KTP-type thallium titanyl phosphate / r2SCAN0 / formation energy per atom: -2.6 eV/atom
terbium tetraboride (space group P4/mbm, no. 127) / vdW-DF3-opt2 / incompressibility: 186 GPa; vs measured: bulk modulus = 176.1 GPa (powder, 295 K, diamond-cell XRD to 10 GPa)
wurtzite beryllium monoxide / PBE0 (remark: without LO-TO splitting) / highest-frequency Γ mode without LO–TO splitting: 898 cm^-1; vs measured: highest zone-centre phonon = 1097 cm⁻¹ (bromellite, Raman)
antifluorite dipotassium telluride / r2SCAN-L / V/N: 45 Å³ per atom; vs measured: volume = 45.15 Å³/atom (diffraction)